First-principles data

Co2U (Fd-3m) | PBEsol | average volume per atom 13.2 Å^3/atom [observed: volume = 14.16 Å³/atom (diffraction)]
Ba2O5Y2 (C2/m), Br in an interstitial position (Br_{i}) | r2SCAN (remark: with the framework broken) | binding energy of an extra bromine atom to the host lattice -2.32 eV
Ga3MnRu4(1 1 4) surface (I4/mmm) | RPBE | ΔE_N (RPBE) -0.80 eV
potassium manganate (K2MnO4) (Pnma) | r2SCAN | bulk modulus 31 GPa
niobium arsenide (NbAs) (P-6m2), (11-21)-oriented surface | r2SCAN | work function 4.03 eV
B2ClLaO4 (P-1) | r2SCAN | bulk modulus 79 GPa
Nb5Te4 (I4/m) | r2SCAN | calculated density 8.11 g/cm^3 | formation energy ΔE_cp relative to the most competing phases 17 meV/atom | cohesive energy (E_coh) 5.03 eV atom⁻¹ | DOS(E_F) 0.57 per eV per atom
potassium tetratitanate (K2Ti4O9) (C2/m) | r2SCAN | average volume per atom 13.3 Å^3/atom
AlCaO4Pr (I4mm) | r2SCAN (remark: 4f moments left out) | magnetic moment 0.00 μB per atom
huebnerite manganese tungstate | r2SCAN | calculated density 7.35 g/cm^3 | formation energy ΔE_cp relative to the most competing phases -89 meV/atom | cohesive energy (E_coh) 6.06 eV atom⁻¹ [observed: density = 7.2 g/cm³]
MgSnZr6 (P-6m2), dilute Pb solute | r2SCAN | solution enthalpy ΔH_sol of lead -0.97 eV | dissolution energy of lead at saturation 0.04 eV | change in supercell volume due to one Pb atom 2.6 Å3
N7Zr8 (P4/mmm), spin-restricted | r2SCAN | calculated density 7.11 g/cm^3 | cohesive energy (E_coh) 7.09 eV atom⁻¹ | DOS(E_F) 0.333 per eV per atom